Pb(PF6)2 in P-4m2 | r²SCAN+SOC | r2SCAN gap with the coupling: 5.87 eV
TlBeScS3 in Cmcm | r²SCAN+SOC | r2SCAN gap with the coupling: 2.02 eV
Ba₂MoN₅Nb in #36 | r²SCAN+SOC | r2SCAN gap with the coupling: 1.80 eV
6H-rubidium zinc fluoride | r²SCAN+SOC | r2SCAN gap with the coupling: 5.03 eV
Ca[B(OH)4]2·2H2O in P2/c | r²SCAN+SOC | r2SCAN gap with the coupling: 6.24 eV
Rb₂ScSe₄Y in #10 | r²SCAN+SOC | r2SCAN gap with the coupling: 1.81 eV
ZnMoO₄·H₂O in #15 | r²SCAN+SOC | r2SCAN gap with the coupling: 3.64 eV
CeO₄Ra₂ in #55 | r²SCAN+SOC | r2SCAN gap with the coupling: 2.33 eV
BrKS₆ in #2 | r²SCAN+SOC | r2SCAN gap with the coupling: 2.38 eV
H₆Na₃Rh in #62 | r²SCAN+SOC | r2SCAN gap with the coupling: 3.37 eV
B₂S₂Se in #109 | r²SCAN+SOC | r2SCAN gap with the coupling: 2.34 eV
Cl₄KNaZn in #11 | r²SCAN+SOC | r2SCAN gap with the coupling: 5.20 eV
Ba₃P₄Sn₂ in #14 | r²SCAN+SOC | r2SCAN gap with the coupling: 1.00 eV
hexagonal lanthanum(III) bromide | r²SCAN+SOC | r2SCAN gap with the coupling: 3.39 eV [observed: band gap 5.9 eV]
F₆PbPt in #166 | r²SCAN+SOC | r2SCAN gap with the coupling: 2.12 eV
BaMgCdAs2 in P3m1 | r²SCAN+SOC | r2SCAN gap with the coupling: 0.98 eV